Simulation summary

compound	space group	case	functional	remark	result	experimental value
Ca2AgBr5	C2/c, No. 15	-	DFT (LDA)	-	calculated direct band gap 2.134 eV	-
GaAl2N3	Cmc21	-	PET-OMAD-S (machine-learned potential)	-	Debye characteristic temperature from elastic data 756.3 K	-
ordered Si0.5Ge0.5	P-4m2, No. 115	+1% uniaxial strain along [100]	MACE-MPA-0 (machine-learned potential)	-	cell volume per atom 22 A^3/atom	-
SnTl2ZnSb4	I-42m, No. 121	-	HISS	-	calculated band gap 0.0 eV	-
CuTaHf	I4mm, No. 107	-	MS2	-	electronic density of states near the Fermi level (within about 0.2 eV) 1.058 states/eV per atom; mean Fermi velocity ⟨vF⟩ 3.260 10⁵ m/s	-
ZnTe	F-43m	-	DFT-r2SCAN	-	κl,avg (300 K) 21.12 W/m·K; isotropic average of the lattice thermal conductivity tensor at 300 K in the absence of isotopic disorder 22.11 W/m·K	thermal conductivity = 13.21 W/(m K) (295 K, photopyroelectric diffusivity and effusivity)
Zn3HgTeS3	Cm, No. 8	-	r²SCAN+D3(BJ)	-	cell volume per atom 23 A^3/atom	-
Al5GaPAs5	P3m1, No. 156	+1.2% biaxial strain in the (0001) plane	SCAN	-	strain-induced change in total energy 3.622 meV per atom; mean in-plane stress σ∥ (positive = tensile) 2.100 GPa	-
PdMn2Ti3	P4/mmm, No. 123	on the lattice of Hf3Mn2Pd	DFT-r2SCAN	-	lowest zone-center optical phonon frequency (negative if imaginary) 74.77 cm⁻¹	-
Ga3Ir2	P-3m1, No. 164	-	BEEF-vdW	without LO-TO splitting	highest Γ-point phonon frequency 227 cm⁻¹	-
Ga5N3P2	R3m, No. 160	-	HISS	-	calculated band gap 0.0 eV	-
AgAs2F12	P-1, No. 2	-	DFT (LDA)	doubtful: it includes the strain energy of another functional's geometry	formation energy from the elements -2.1 eV/atom	-
BiCoS	Pmn21, No. 31	+2.25% biaxial strain in the (010) plane	PBEsol+DMFT	-	maximum dynamically screened moment of a d shell in the paramagnetic state 0.186 μ_B; max. d-shell μ_inst 1.396 μ_B; m*/m_band 1.457	-
Sb4Te4Se3S	P1, No. 1	-	DFT-PBEsol	-	formation energy from the elements -0.1 eV/atom	-
GaCdIr2	Cmmm, No. 65	-	rev-vdW-DF2	-	electronic density of states near the Fermi level (within about 0.4 eV) 0.442 states/eV per atom	-
TiZn6Rh	Fm-3m	-	DFT-PBEsol	-	formation energy from the elements -0.2 eV/atom	-
HfZn	P4/nmm	-	SOGGA	-	lowest zone-center optical phonon frequency (negative if imaginary) 100.7 cm⁻¹	-
Nb5Ta2	R-3m, No. 166	-	MACE-MPA-0 (machine-learned potential)	-	c44 39.19 GPa; Poisson's ratio νH in the Hill approximation 0.431; polycrystalline longitudinal sound velocity 4.376 km/s; transverse wave speed cT in a polycrystalline solid 1.525 km/s; Debye characteristic temperature from elastic data 195.8 K	-
Ga4Ge4TeS3	Pm, No. 6	-	r²SCAN+rVV10	-	cell volume per atom 24 A^3/atom	-
CdRbP	P-6m2, No. 187	-	DFT-r2SCAN	-	effective mass of electrons 0.07 m_e	-
ScV3O6	R3	-	DFT (LDA)	-	electronic density of states near the Fermi level (within about 0.2 eV) 0.970 states/eV per atom; spin polarization ratio near the Fermi energy 35.38 %; largest atomic spin magnetic moment 1.338 μ_B	-
CsLi2As	Pmmn	-	DFT-HSE06	-	calculated direct band gap 1.512 eV	-
WIn2AsO8	Cmmm	-	PET-MAD-S 1.6 (machine-learned potential)	without LO-TO splitting	highest Γ-point phonon frequency 820 cm⁻¹	-
Zn4Co2Mn	R-3m, No. 166	-	PBEsol+DMFT	-	maximum dynamically screened moment of a d shell in the paramagnetic state 3.320 μ_B; max. d-shell μ_inst 3.497 μ_B	-
Ca3S2Se	P-3m1	-3.6% biaxial strain in the (10-10) plane, other dimensions held	DFT-HSE06	-	calculated direct band gap 3.724 eV	-
o-hafnium oxide	Pca21, No. 29	+2% biaxial strain in the (100) plane	mBJ	-	calculated band gap 5.9 eV	unstrained HfO2 (phase not stated): band gap = 5.68 eV
PbAg2SrS4	I-42m, No. 121	-	DFT-PBEsol	-	electronic density of states near the Fermi level (within about 0.2 eV) 0.529 states/eV per atom	-
PtTiS3Te	P3m1, No. 156	-	r²SCAN+D3(BJ)	-	crystal density 6.154 g/cc; mean nearest-neighbour (NN) spacing 2.476 Å; lattice constant a 3.602 Å; c-axis lattice parameter 11.21 Å; mean Ti-site bond distance (CN = 6) 2.467 Å	-
L12 Ni3Pd	Pm-3m	-	DFT (LDA)	-	electronic density of states near the Fermi level (within about 0.2 eV) 1.684 states/eV per atom; mean Fermi velocity ⟨vF⟩ 2.536 10⁵ m/s; spin polarization ratio near the Fermi energy -71.83 %; Voigt–Reuss–Hill shear modulus 100.1 GPa; VRH Young's modulus 263.6 GPa; c11 323.6 GPa	-
Cu3BaO4	Cmmm, No. 65	+1% biaxial strain in the (010) plane	PBEsol+D3(BJ)	-	electronic density of states near the Fermi level (within about 0.2 eV) 0.334 states/eV per atom; spin polarization ratio near the Fermi energy 0.63 %; largest atomic spin magnetic moment 0.216 μ_B	-
Co2FeSb	I4/mmm, No. 139	-	SevenNet-l3i5 (machine-learned potential)	-	lowest zone-center optical phonon frequency (negative if imaginary) 126.3 cm⁻¹	-
VTa5	P4/mmm, No. 123	+1.5% uniaxial strain along [110]	r²SCAN+D3(BJ)-ATM	-	electronic density of states near the Fermi level (within about 0.2 eV) 1.395 states/eV per atom; strain-induced change in total energy 1.766 meV per atom; uniaxial stress σ (positive in tension) 2.136 GPa	-